Experimentally, BiNbO4 (P-1) at ambient pressure has a volume of 13.55 Å³/atom (diffraction). According to vdW-DF-C09, tetragonal BiNbO4 [#119] (at 5 GPa) has a V/N of 15.5 Å^3/atom.
In the lab, unstrained Ni0.5Pt0.5 (alloy, Fm-3m) shows a saturation moment per atom of 0.22 μB (average moment per atom). According to DFT-LDA, rhombohedral NiPt [#166] (uniaxial [0001] strain of +2.4%) has a net spin moment of 0.46 μB per atom.
At the MACE-MPA-0 (machine-learned potential) level, monoclinic Y2TaNbO8 [#5] shows a V/N of 12.8 Å^3/atom.
According to BLYP, rhombohedral NbV2MoS6 [#146] ((0001) biaxial strain, ε = +1.5%) (remark: doubtful: it relaxed to a cell whose proportions differ from the given one's by over 8%) has a N(E) within ~0.2 eV of EF of 0.629 states/eV per atom, a spin polarization around the Fermi energy of 53.14 %, a maximum site-projected spin moment of 1.963 Bohr magnetons, a total energy per atom referenced to zero strain of 1.260 meV atom⁻¹ and an avg. in-plane stress (+ = tension) of 1.092 GPa.
According to DFT (PBE), tetragonal Ni5Pd3 [#139] ((001) biaxial strain, ε = -1%) has a V/N of 12.6 Å^3/atom.
According to DFT (PBEsol), orthorhombic Nb2WMoO8 [#47] has a lattice constant a of 2.786 Å, a unit cell dimension b of 6.949 Å, a unit cell dimension c of 6.972 Å, a ρ of 7.302 g/cc and a nearest-neighbor distance averaged over all atoms of 1.988 Å.
As measured, unstrained Na2ZnBr4 (Pnma) has a volume of 29.81 Å³/atom (diffraction). According to PET-OMat-S (machine-learned potential), orthorhombic Na2ZnBr4 [#62] ((001) biaxial strain, ε = +0.8%) has a V/N of 31.7 Å^3/atom.
At the MACE-MPA-0 (machine-learned potential) level, orthorhombic Zr2NiAuIn [#65] shows a V/N of 19.2 Å^3/atom.
Measurements on Sb (R-3m) find a Poisson's ratio of 0.33 (293 K) and a longitudinal speed of sound of 3.4 km/s (solid, probably near melting point). Measurements on Sb (rhombohedral, R-3m) find a Debye temperature of 211 K (0 K). Measurements on Sb (α-As type, R-3m) find a transverse speed of sound of 1800 m/s, or 1.8 km/s. At the DFT (PBEsol) level, cubic Sb [#221] shows a νH of 0.323, a polycrystalline longitudinal sound velocity of 3.734 km/s, a transverse sound velocity vt of the polycrystalline aggregate of 1.908 km/s and an elastic Debye temperature θD of 208.2 K.
At the DFT (PBE) level, orthorhombic BaSrRu2O6 [#38] (remark: doubtful: it includes the strain energy of another functional's geometry) shows a heat of formation of -1.68 eV atom⁻¹.
In experiments on GaAlO3 (alloy, R-3c), the band gap is 6.45 eV (film, XPS energy-loss onset). At the DFT (PBE) level, rhombohedral GaAlO3 [#161] ((0001) biaxial strain, ε = +1.5%) shows a calculated smallest direct gap of 3.751 eV.
At the r2SCAN+rVV10 level, monoclinic SnSi2Ge3 [#9] ((001) biaxial strain, ε = -1.5%) shows a CBM effective mass of 0.29 m0.
At the r2SCAN meta-GGA level, a nanosheet of TiBr3 shows a heat of formation of -1.57 eV atom⁻¹.
According to PET-OMat-S (machine-learned potential), NiPd [R-3m] has a V/N of 13.3 Å^3/atom.
At the r2SCAN meta-GGA level, ZrTi4V2N7 [R3m] (remark: doubtful: it includes the strain energy of another functional's geometry) shows a heat of formation of -1.68 eV atom⁻¹.
According to r2SCAN meta-GGA, cubic Ir3Pd [#221] (lattice fixed to that of Ni3Pd) has a B0 of 808 GPa.